| Crystal | Symmetry | Case | Theory | Remark | Result | experiment |
|---|---|---|---|---|---|---|
| Mo<sub>3</sub>NbSSe<sub>7</sub> | P3m1, No. 156 | - | rev-vdW-DF2 | - | density of states within about 0.4 eV of the Fermi energy 0.214 states/eV per atom | - |
| hafnium titanium vanadium oxide (HfTiV<sub>2</sub>O<sub>8</sub>) | Imm2, No. 44 | - | hybrid DFT (HSE06) | - | net magnetization 0.17 μB per atom | - |
| calcium hexaboride | Pm-3m, No. 221 | - | PET-MAD-S 1.6 (machine-learned potential) | without LO-TO splitting | highest phonon wavenumber at q = 0 (without LO–TO splitting) 1168 cm-1 | highest zone-centre phonon = 1279 cm⁻¹ (powder, Raman at ambient pressure) |
| indium gallium nitride (InGa<sub>5</sub>N<sub>6</sub>) | Cm, No. 8 | (001) in-plane biaxial strain of +2% | HSE06@PBE | - | theoretical E<sub>g</sub> 2.03 eV | - |
| bismuth cadmium sulfide (Bi<sub>2</sub>CdS<sub>4</sub>) | I-42d, No. 122 | - | HSE06@PBE | - | theoretical E<sub>g</sub> 1.51 eV | - |
| silicon carbide | P6<sub>3</sub>/mmc, No. 194 | - | DFT (PBE) | doubtful: it includes the strain energy of another functional's geometry | energy relative to the P63mc (form 1) phase 833.6 meV/atom | - |
| SiCO4 | P2 | - | HSE06@PBE | - | theoretical minimum vertical band gap 8.681 eV | - |
| vanadium disulfide | P-3m1, No. 164 | - | PBE+D3(BJ) | - | density 3.982 g/cc; nearest-neighbor distance averaged over all atoms 2.332 Å; unit cell dimension a 3.139 Å; c 5.623 Å; V-site bond length averaged over the 6 nearest neighbours 2.332 Å | a = 3.23 Å |
| Ta<sub>2</sub>HfC<sub>2</sub>Si | P-3m1, No. 164 | P = 2.5 GPa | vdW-DF-cx | - | density of states within about 0.2 eV of the Fermi energy 0.581 states/eV per atom | - |
| indium gallium oxide (InGaO<sub>3</sub>) | R-3, No. 148 | -2.4% [1-100] uniaxial strain | DFT (PBE) | - | c 14.36 Å; density 6.741 g/cc; nearest-neighbor distance averaged over all atoms 1.999 Å; shortest O–neighbor distance in the first coordination shell 1.962 Å; maximum first-shell bond length around oxygen 2.316 Å | - |
| hcp nickel | - | - | MEAM (force field) | - | Debye temperature from elastic constants 474.6 K | Ni (Fm-3m): Debye temperature = 390 K (bulk value) |
| Na<sub>4</sub>AgAlSn<sub>2</sub> intermetallic | C2/m, No. 12 | uniaxial strain ∥ [001]: +2%, transverse dimensions constant | DFT (PBEsol) | - | theoretical E<sub>g</sub> 0.00 eV | - |
| lead titanium tin oxide (PbTi<sub>2</sub>SnO<sub>6</sub>) | P4/mmm, No. 123 | P = 4.5 GPa | DFT (PBE) | doubtful | electron effective mass 0.67 m_0 | - |
| Y3Fe2Ga9 | C2/m | - | DFT (PBE) | - | net magnetization 0.00 μB per atom | - |
| scheelite-type hafnium germanate | - | +1.5% [110] uniaxial strain | DFT (PBE) | - | cell volume per atom 10.7 A^3/atom | unstrained HfGeO4 (I41/a): volume = 10.34 Å³/atom (diffraction) |
| FePtPd6 | P4/mmm | - | MACE-MPA-0 (machine-learned potential) | - | lowest ω<sub>opt</sub>(Γ) (< 0 if imaginary) 95.21 cm-1 | - |